## Sr2CoGa3 in P63/mmc
PBE results
heat of formation: -0.3 eV/atom

## ReMoW$_{2}$Se$_{8}$ in Pm, ε_[100] = +1.2%, uniaxial
PBE+D3(BJ) results
average DOS within approximately ±0.4 eV of the Fermi level: 0.308 states/eV per atom
elastic strain energy: 1.600 meV/atom
uniaxial stress (tension positive): 2.161 GPa

## MoTaS$_{3}$Te in P3m1
optB88-vdW results
average DOS within approximately ±0.2 eV of the Fermi level: 0.729 states/eV per atom

## Hg$_{6}$CdCaS$_{8}$ in P-42m
PBE0@PBE results
calculated minimum direct band gap: 1.665 eV

## YAlO3 in Pnma, +1% uniaxial strain along [001]
PBEsol results
largest Y–ligand distance in the first coordination shell: 2.583 Å
⟨ε$_{⊥}$⟩: -0.291 %

## B2 lithium auride, +3% [001]/[110] shear strain
PBEsol results
mean nearest-neighbour (NN) spacing: 2.635 Å
distance from lithium to the closest atom in its first coordination shell: 2.635 Å
largest Li–ligand distance in the first coordination shell: 2.711 Å

## Mn$_{2}$SiTeO$_{7}$ in Cm
PBEsol results
ρ: 4.814 g/cm3
mean nearest-neighbour (NN) spacing: 1.813 Å
unit-cell parameter a: 6.319 Å
lattice parameter b: 8.148 Å
c: 5.070 Å
conventional unit cell angle β: 93.75 deg

## AlIn$_{2}$Mn$_{2}$ in Cmce
PBE results
highest spin moment of any atom: 2.850 Bohr magnetons

## gamma-vanadium dihydride
LDA results
average DOS within approximately ±0.2 eV of the Fermi level: 0.438 states/eV per atom
Fermi-surface average of v$_{F}$: 3.640 10⁵ m/s
G$_{Hill}$: 99.85 GPa
E$_{VRH}$: 256.9 GPa
C$_{11}$: 324.6 GPa
C$_{12}$: 138.7 GPa

## LiZn in Pm-3m
PBEsol results
volume: 14 Å³/atom
observed: LiZn (Fd-3m): volume = 15.14 Å³/atom (diffraction)

## trigonal BaSi2 in P-3m1, +3% shear strain between [11-20] and [0001]
MACE-MPA-0 (machine-learned potential) results
softest optical mode frequency at q = 0 (negative if unstable): 120.7 cm-1

## Au$_{2}$Ge in P6$_{3}$/mmc
AM05 results
remark: doubtful: it includes the strain energy of another functional's geometry
heat of formation: 0.1 eV/atom

## MoNb in Cmmm, (100) plane strained biaxially by +3%, remaining dimensions unchanged
r²SCAN results
softest optical mode frequency at q = 0 (negative if unstable): 184.5 cm-1

## Ni$_{6}$Mn$_{2}$Zr$_{3}$ in Pmmn
PBE results
net magnetic moment μ: 0.0 μB per atom

## WHfCSi in R3m, -1.6% isotropic strain within the (0001) plane
PBEsol results
average DOS within approximately ±0.2 eV of the Fermi level: 0.541 states/eV per atom
Fermi-surface average of v$_{F}$: 4.056 10⁵ m/s
elastic strain energy: 5.516 meV/atom
mean in-plane normal stress in the tension-positive convention: -3.597 GPa

## In2Si2O7 in C2/m, -2.4% uniaxial strain along [100]
PBE+D3 results
m$_{e}$*: 0.36 m0